A15 V₃Sn (Pm-3n) by DFT-r2SCAN => calculated band gap 0.00 eV [observed: band gap 0 eV (A15, a metal, no gap)]
TiNiSi (F-43m), (110) surface, 9.9 Å film by DFT-PBE (remark: doubtful: the gap is so narrow that the bands may be crossed or inverted) => calculated band gap 0.04 eV
(11-20)-oriented NiAs-type chromium antimonide surface, 4.0 Å film by DFT (LDA) => calculated band gap 0.00 eV [observed: bulk CrSb (P63/mmc): band gap 0 eV (a metal, no gap)]
w-BN (P63mc) by DFT (LDA) => calculated band gap 5.09 eV [observed: BN (phase not stated): band gap 6.0 eV]
Ba₂SrPbSn₄O₁₂ (I4/mmm) by PBE0@PBE => calculated band gap 3.55 eV
TiGeSi₂N₄O₂ (P1) by AM05 => calculated band gap 2.76 eV
titanium tantalum vanadium silicide TiTaVSi₆ (P2) by rSCAN => calculated band gap 0.00 eV
tantalum niobium molybdenum arsenide TaNbMo₂As₈ (Cm) by DFT-r2SCAN => calculated band gap 0.00 eV
orthorhombic CaCl2 (Pnnm), (001) surface, 8.2 Å film by DFT-r2SCAN => calculated band gap 5.89 eV [observed: bulk CaCl2 (Pnnm): band gap 10.5 eV (single crystal, XPS and quantum yield)]
In₂CS (P3m1) by HSE03 => calculated band gap 0.32 eV
InCu3O2 (P2), (100) surface, 4.6 Å film by DFT-PBE => calculated band gap 0.88 eV
zirconium titanium niobium nitride Zr₂Ti₂NbN₅ (C2/m), (100)-oriented surface, 18.2 Å film by DFT-PBE => calculated band gap 0.00 eV
InGaAlP3 (Cm), (010) surface, 4.0 Å film by HSE06@PBE => calculated band gap 2.83 eV
KLaHf2O6 (I-42m) by DFT-r2SCAN => calculated band gap 4.57 eV
B₃NP₂ (Imm2) by DFT-HSE06 => calculated band gap 1.51 eV
hafnium zirconium tin sulfide HfZrSn₂S₈ (Pm), 2D form, 2 layers by HSE06@PBE => calculated band gap 2.16 eV
Ga2TeSe (P63mc), sheet, 4 layers by HSE06@PBE => calculated band gap 1.01 eV [observed: GaTe0.5Se0.5 (alloy, monoclinic, C2/m): band gap 1.8 eV (nanostructure, photoluminescence)]
InGaSSe (R3m), 2D form, 2 layers by PBE0 => calculated band gap 2.71 eV
HfSnC2 (P-4m2) by DFT (LDA) => calculated band gap 0.46 eV
(010)-oriented zirconia surface (Pnma), 6.0 Å film by DFT-HSE06 => calculated band gap 6.29 eV [observed: bulk ZrO2 (phase not stated): band gap 5.8 eV (indirect)]
Bi₃SbTe₆ (Cm), 2D form, 2 layers by rVV10 => calculated band gap 0.45 eV
Cs₂SnBr₂I₄ (I4/mmm) by HSE06@PBE => calculated band gap 1.14 eV [observed: Cs2SnBr2I4 (alloy, Fm-3m): optical gap 1.4 eV (film, UV-vis-NIR absorption edge)]
MgZnSe2 (P3m1), (11-20) surface, 4.1 Å film by HSE06@PBE => calculated band gap 3.87 eV
cadmium zinc telluride CdZnTe₂ (R3m), (11-20)-oriented surface, 8.9 Å film by HSE06@PBE => calculated band gap 2.36 eV